Computed values

Calculations on MgBe3Se4 (P-43m) with r2SCAN+rVV10 yield a G-modulus of 37 GPa and a Young's modulus of elasticity of 96 GPa.
With DD-r2SCANH with spin-orbit coupling, we obtain for Fe7Ga5Al19 (R-3) a computed E_gap of 0.40 eV.
With r2SCAN+DMFT at 600 K with a fixed double counting, paramagnetic, with an assumed rate for phonons, we obtain for LaCoSn (P4/nmm) (double counting: fixed, bands: r2scan, kelvin: 600) a DMFT resistivity at 600 K of 195 μΩ·cm.
Calculations on the NaPtRhO4(0 1 1) surface (Imma) with DFT-r2SCAN yield a specific surface energy of 1.50 J/m^2.
With r2SCAN+rVV10, we obtain for Pb4Bi3 (P63/m) a magnetization M of 0.00 μB/atom.
Calculations on LiAl3SnSb2 (Imm2) (carriers: holes) with a thermal average over PBEsol's bands (fitted to HSE06's, with spin-orbit coupling) yield a hole transport effective mass m*σ from HSE06 bands of 0.340 m_e.
Calculations on the cubic SrTiO3(1 0 0) surface with DFT-r2SCAN yield an ionization potential (IP) of 4.22 eV. When SrTiO3 (cubic perovskite, Pm-3m) is measured, the ionisation energy is 7.5 eV ((001) face, photoelectron spectroscopy).
With optB86b-vdW, we obtain for Pb2SnC6N3H24I7Br2 (P1) a magnetization M of 0.00 μB/atom.